| Crystal | Space group | System | Method | Remark | Result | measured |
|---|---|---|---|---|---|---|
| rhombohedral MgO2Zn | R3m, rhombohedral | (10-10) in-plane biaxial strain of -2.25% | rigid-ion Morse (force field) | - | minimum optical phonon frequency ω_min at the Γ point (imaginary modes negative) 101.2 cm-1 | - |
| hexagonal HfN2W | P-6, hexagonal | - | PBE | - | volume per atom 11.7 Å³ per atom | - |
| tetragonal Cu2LaSn2 | P4/nmm, tetragonal | [001] axis strained uniaxially by +3% | PBE | doubtful: the k-mesh, or the interpolation on it, may be too coarse | density of states within about 0.2 eV of the Fermi energy 0.374 states/eV per atom | - |
| trigonal AlAs4In2Sc | P3m1, trigonal | - | PBE | doubtful: it includes the strain energy of another functional's geometry | formation energy from the elements -0.42 eV atom⁻¹ | - |
| L12 Fe3Ge | - | - | PBEsol | - | density of states within about 0.2 eV of the Fermi energy 0.751 states/eV per atom; avg. Fermi velocity vF 2.437 10⁵ m/s; spin polarisation near the Fermi level -62.51 %; maximum spin magnetic moment on a single atom 2.099 Bohr magnetons | ordered moment 2.2 μB (for Fe, magnetization and Mossbauer spectroscopy) |
| trigonal GeSi2 | P-3m1, trigonal | +3.6% equibiaxial strain in (0001), other strain components zero | MACE-MPA-0 (machine-learned potential) | without LO-TO splitting | highest optical phonon frequency at Γ 399 cm-1 | - |
| B1 indium nitride | - | - | r2SCAN | - | theoretical energy gap 0.42 eV | InN (P63mc): band gap 0.7 eV (approximate) |
| trigonal AlGa3N4 | P3m1, trigonal | [0001] axis strained uniaxially by -0.75% | GFN1-xTB (tight binding) | - | ΔE vs. the undeformed cell 0.390 meV per atom; uniaxial stress (+ tensile, − compressive) -1.315 GPa | - |
| rhombohedral lanthanum aluminate | - | [0001] axis strained uniaxially by +1% | PBEsol | - | theoretical minimum vertical band gap 3.991 eV | unstrained LaAlO3 (R-3c): band gap 5.6 eV (single crystal, optical measurement) |
| zincblende cadmium oxide | - | (001) in-plane biaxial strain of -0.75% | LDA | - | volume per atom 15.8 Å³ per atom | unstrained CdO (Fm-3m): volume 12.95 Å³/atom (diffraction) |
| monoclinic BiNiO6Sr3 | C2/c, monoclinic | - | PBE+U | - | formation energy from the elements -2.24 eV atom⁻¹ | - |
| 1T-SSeSn | - | - | GW (G0W0 from LDA) | - | theoretical energy gap 1.15 eV | SSeSn (alloy, P-3m1): band gap 1.59 eV (nanostructure, diffuse reflectance) |